DFT-r2SCAN predicts that NaOsO$_3$ (P2$_1$/m) (no spin) has a density of 8.04 g/cm³, a cohesive energy of 4.96 eV/atom and a states at Fermi level of 0.285 per eV per atom.
r2SCAN+U gives MgV2O4 (I41/a) a largest atomic moment of 1.50 μB, a magnetisation of 0.00 T and a lead of parallel spins over the best other order of -24 meV per magnetic atom. Measurements on MgV2O4 (tetragonally distorted spinel, I-4m2) find an ordered moment of 0.47 μB (for V, neutron diffraction).
DFT-HSE06 predicts that Cs$_3$AuS$_2$ (R$\bar{3}$c) has a theoretical least direct gap of 3.11 eV.
DFT-HSE06 gives PbSnSe2 (Pmn21) a theoretical band gap of 1.2 eV.
DFT-r2SCAN predicts that lithium cobalt oxide (P$\bar{1}$) has a density of 5.07 g/cm³, an energy above competing phases of 115 meV/atom and a cohesive energy of 4.63 eV/atom. Experiment gives LiCoO2 (R-3m) a density of 5.1 g/cm³.
HSE06, on r2SCAN+rVV10's cells gives alpha-Hg3S2Cl2 (I213) a slope of the HSE06 band gap with pressure of 2.0 meV per GPa and a HSE06 gap's slope with the logarithm of the volume of -0.07 eV.
DFT-r2SCAN gives Ca$_3$Zn$_2$Si$_4$ (P$\bar{6}$2m) a formation energy of -0.5 eV/atom.
DFT-PBEsol gives NaTl$_2$Bi (P4/mmm) a magnetic moment of 0.0 μB/atom.
DFT-HSE06 predicts that K$_4$MgTe$_3$O$_{12}$ (R$\bar{3}$m) has a theoretical band gap of 0.0 eV.
r2SCAN+rVV10 predicts that Pb$_2$WO$_5$ (P4mm) has a volume of 17 Å³/atom.
DFT-r2SCAN gives Rb$_3$AgTe$_2$ (R$\bar{3}$c) a formation energy of -1.0 eV/atom.
DFT-r2SCAN predicts that NiSnSb$_2$ (Immm) has a density of 7.32 g/cm³, an energy above competing phases of 39 meV/atom, a cohesive energy of 3.36 eV/atom and a states at Fermi level of 0.37 per eV per atom.
DFT-r2SCAN predicts that Gd4PdAs4 (R3m) has a formation energy of -1.5 eV/atom.
DFT-PBE predicts that SrSi(BO$_3$)$_2$ (R$\bar{3}$) has a density of 3.70 g/cm³, an energy above competing phases of 90 meV/atom and a cohesive energy of 6.40 eV/atom.
DFT-r2SCAN predicts that monoclinic cadmium orthotellurate has a formation energy of -1.3 eV/atom.
r2SCAN+rVV10 predicts that NaTl2VSe4 (I-4) has a formation energy of -0.7 eV/atom.
DFT-r2SCAN gives Sr$_2$CuNiO$_4$ (P4$_2$/mcm) a formation energy of -1.9 eV/atom.
DFT-PBE gives HoIr (Pm$\bar{3}$m) a shear modulus of 31 GPa and a Young's modulus of 86 GPa.
DFT-r2SCAN predicts that LuHf2TaO8 (I-42m) has a volume of 11 Å³/atom.
DFT-r2SCAN gives α-potassium bifluoride a density of 2.45 g/cm³, an energy above competing phases of -44 meV/atom and a cohesive energy of 3.66 eV/atom. When KHF2 (I4/mcm) is measured, the density is 2.37 g/cm³ (α, relative density).
DFT-PBE gives B2 OsAl a magnetic moment of 0.0 μB/atom.
the learned potential PET-MAD, at its own relaxed structure and not DFT's predicts that Ca$_2$Lu$_3$As$_3$ (Cmcm) has a volume in a learned potential, at its own relaxed structure of 23.59 Å³ per atom, a formation energy in a learned potential, at its own relaxed structures of -1.106 eV per atom and an energy above rivals in a learned potential, at its own relaxed structures of 187 meV per atom.
DFT-r2SCAN gives LiPd$_2$F$_6$ (C2/c) a magnetic moment of 0.0 μB/atom.
r2SCAN+U gives Mn$_5$O$_8$ (R$\bar{3}$m) a volume of 11 Å³/atom. In the lab, Mn5O8 (C2/m) shows a volume of 10.42 Å³/atom (diffraction).